formula  space group  system  functional  result  measured
Ba2ZrSnO6  P4/mmm  In substituting for Sn, 1 in 4  PBE  cell parameter a 4.225 Å; cell parameter along the c axis 8.396 Å; mean dopant–neighbour distance over the 6 closest atoms 2.172 Å; volume change per atom 1.210 %  -
Sr2CoMnO5  P4/mmm  -  PBE  cell parameter a 5.470 Å; cell parameter along the c axis 3.776 Å; mass per unit volume 5.425 g cm⁻³; avg. NN distance rNN 2.062 Å; average distance d_avg from Sr to the 10 nearest atoms 2.710 Å  -
V2Ti3Ge3  P6_3/mcm, no. 193  W dopant on a vanadium site (W_V), 1 in 8  PBE  cell parameter a 7.478 Å; cell parameter along the c axis 5.075 Å; mean dopant–neighbour distance over the 8 closest atoms 2.642 Å; volume change per atom 0.745 %  -
Al3InN4  P-43m  P substituting for N, 1 in 16  PBEsol  cell parameter a 4.587 Å; mean dopant–neighbour distance over the 4 closest atoms 2.268 Å; volume change per atom 4.144 %  -
Zr5HfN6  C2/m, no. 12  -  PBEsol  cell parameter a 16.70 Å; cell parameter along the b axis 3.213 Å; cell parameter along the c axis 5.563 Å  -
Ta2HfC3  P2/m, no. 10  Si dopant on a C site (SiC) (site 2 of 4), 8.33% Si  r2SCAN  cell parameter a 5.603 Å; cell parameter along the b axis 3.240 Å; cell parameter along the c axis 7.925 Å; mean dopant–neighbour distance over the 6 closest atoms 2.434 Å; volume change per atom 4.130 %  -
zinc blende MgSe  F-43m, no. 216  In dopant on a Mg site (InMg), 1 in 27  PBEsol  cell parameter a 5.957 Å; mean dopant–neighbour distance over the 4 closest atoms 2.729 Å; volume change per atom 1.032 %  -
Zn3WN4  Pmn21  -  PBEsol  cell parameter a 6.496 Å; cell parameter along the b axis 5.620 Å; cell parameter along the c axis 5.306 Å; mass per unit volume 7.475 g cm⁻³; avg. NN distance rNN 1.929 Å; average distance d_avg from W to the 4 nearest atoms 1.878 Å  a = 6.56, b = 5.681, c = 5.324 Å (synchrotron powder XRD, on the paper's own axes)
Ga2MgGeN4  I-4, no. 82  Si dopant on a Ga site (SiGa) (site 2 of 2), 1 in 10  PBEsol  cell parameter a 4.529 Å; cell parameter along the c axis 8.993 Å; mean dopant–neighbour distance over the 4 closest atoms 1.778 Å; volume change per atom -0.065 %  -
ordered WS0.5Se1.5  P3m1, no. 156  Bi dopant on a W site (BiW) (next to 6 Se), 25% Bi  PBE+D3(BJ)  cell parameter a 3.281 Å; cell parameter along the c axis 13.20 Å; mean dopant–neighbour distance over the 6 closest atoms 2.974 Å; volume change per atom 6.707 %  -
cubic ZrOS  -  Sb dopant on a S site (SbS), 1 in 8  PBEsol  cell parameter a 5.721 Å; mean dopant–neighbour distance over the 11 closest atoms 3.039 Å; volume change per atom 2.277 %  -
InSc5N6  P2/m, no. 10  -  PBE  cell parameter a 5.575 Å; cell parameter along the b axis 3.223 Å; cell parameter along the c axis 7.873 Å  -
PbS  -  sheet  LDA  cell parameter a 4.122 Å; geometric thickness (center to center of the outermost atoms) 2.812 Å  -
ScCsBr2Cl  Cmmm, no. 65  under +2.25% of biaxial strain in the (110) plane  PBEsol  cell parameter a 7.447 Å; cell parameter along the b axis 7.752 Å; cell parameter along the c axis 5.165 Å  -
TaLaN2O  Fmmm, no. 69  Si dopant on a N site (SiN) (6-fold site), 1 in 12  PBEsol  cell parameter a 7.915 Å; cell parameter along the b axis 7.966 Å; cell parameter along the c axis 8.548 Å; mean dopant–neighbour distance over the 2 closest atoms 2.361 Å; volume change per atom 4.278 %  -
AlGa3As2P2  P1, no. 1  -  r2SCAN  cell parameter a 3.935 Å; cell parameter along the b axis 6.812 Å; cell parameter along the c axis 6.814 Å  -
SiGe  P63mc  -  r2SCAN  cell parameter a 3.916 Å; cell parameter along the c axis 12.85 Å  -
Ge5C  I-4m2, no. 119  -  PBEsol  cell parameter a 3.747 Å; cell parameter along the c axis 16.15 Å  -
PdPt3Si4  Pm, no. 6  Zn dopant on a Pt site (ZnPt) (site 2 of 3), 1 in 12  PBEsol  cell parameter a 5.552 Å; cell parameter along the b axis 3.586 Å; cell parameter along the c axis 5.953 Å; mean dopant–neighbour distance over the 10 closest atoms 2.656 Å; volume change per atom 0.062 %  -
CoNiSi4  R-3m, no. 166  Cu dopant on a Ni site (CuNi), 1 in 4  PBE  cell parameter a 3.820 Å; cell parameter along the c axis 18.76 Å; mean dopant–neighbour distance over the 8 closest atoms 2.406 Å; volume change per atom 1.370 %  -
Pd8SbI  P-4  -  PBE  cell parameter a 5.459 Å; cell parameter along the c axis 5.938 Å; mass per unit volume 10.32 g cm⁻³; avg. NN distance rNN 2.609 Å; average distance d_avg from Sb to the 8 nearest atoms 2.603 Å  -
Sc4Y3N7  C2/m  -  PBEsol  cell parameter a 10.88 Å; cell parameter along the b axis 3.292 Å; cell parameter along the c axis 9.847 Å  -
CaPd2Si2  I4/mmm  -  PBEsol  cell parameter a 4.160 Å; cell parameter along the c axis 9.862 Å  a = 4.22, c = 9.77 Å
Ni4AlLiSe8  I-4m2, no. 119  -  PBEsol  cell parameter a 7.160 Å; cell parameter along the c axis 10.13 Å  -